compound	space group	case	experiment	theory	remark	result
Ga2AlAs2Sb	I-4m2	+0.5% biaxial strain in the (001) plane	-	PET-MAD-S 1.6 (machine-learned potential)	-	mean atomic volume 24.9 A^3/atom
orthorhombic HInO2	Pmn2_1	-3.6% equibiaxial strain in (001), other strain components zero	HInO2 (Pmn21): optical gap 3.7 eV (at an unstated temperature, by diffuse reflectance, on a powder)	r2SCAN+D4	-	calculated lowest direct band-gap energy E_dir 3.054 eV
orthorhombic GePbSn	Imm2	-	-	SCAN	-	calculated band gap Eg 0.00 eV
trigonal C2Ge2Si3Zr	P3m1	-	-	PET-MAD-S 1.6 (machine-learned potential)	-	minimum optical phonon frequency ω_min at the Γ point (imaginary modes negative) 43.70 cm-1
rhombohedral AlGaS6Sc2	R3	uniaxially strained by +2% along [0001], zero transverse strain	-	B3LYP	-	calculated lowest direct band-gap energy E_dir 3.149 eV
monoclinic GeHfO8Zr2	Cm	-	-	GLLB-SC	-	conduction-band effective mass 0.98 m₀
cubic CoFe	Pm-3m	-	-	PET-OMat-S (machine-learned potential)	-	isotropic aggregate VP 5.843 km/s; transverse acoustic velocity vT in polycrystalline form 3.078 km/s; θD from elastic constants 454.1 K
orthorhombic HgSeTeZn	Pmm2	-	-	HSE	-	calculated lowest direct band-gap energy E_dir 0.553 eV
trigonal Mo4SSe4Te3	P3m1	-	-	PBE+D3(BJ)	-	ΔHf -0.53 eV per atom
trigonal C3Si2Sn3	P3m1	-	-	GGA-PBE	doubtful: it includes the strain energy of another functional's geometry	ΔHf 0.38 eV per atom
tetragonal In (indium)	I4/mmm	pressure: 4 GPa	In (I4/mmm) at ambient pressure: volume 25.49 Å³/atom (diffraction)	PET-OMAD-S (machine-learned potential)	-	mean atomic volume 23.6 A^3/atom
Na2BaMgP2O8	P-3	-2.25% biaxial strain in the (0001) plane	unstrained Na2BaMgP2O8 (P-3): a = 5.304, c = 6.992 Å (diffraction)	GGA-PBE	-	lattice parameter a 5.232 Å; c-axis lattice parameter 7.192 Å; crystallographic density Dx 3.872 g cm⁻³; mean nearest-neighbour distance 1.788 Å; minimum first-shell distance around O 1.539 Å; maximum first-shell bond length around oxygen 1.554 Å
orthorhombic TiO2 (titania)	Pbcn	using the SnO2 cell parameters	unstrained TiO2 (rutile, P42/mnm): highest zone-centre phonon 826 cm⁻¹ (Raman-active B2g mode)	GGA-PBE	without LO-TO splitting	highest-frequency Γ mode without LO–TO splitting 704 cm-1
rutile GeO2	P42/mnm	-3.6% uniaxial strain along [001]	unstrained GeO2 (P42/mnm): electronic permittivity 4.1 (in the basal plane); unstrained GeO2 (tetragonal, rutile, P42/mnm): refractive index 2.05	GGA-PBEsol	-	minimum optical phonon frequency ω_min at the Γ point (imaginary modes negative) 138.6 cm-1; average electronic part of the relative permittivity 4.246; directionally averaged long-wavelength refractive index 2.061
B-phase vanadium dioxide	-	-	-	HSE	-	net magnetization 0.33 Bohr magnetons per atom
orthorhombic Cd3Mg3S5Se	Pmm2	-	-	GGA-PBEsol	without LO-TO splitting	highest-frequency Γ mode without LO–TO splitting 330 cm-1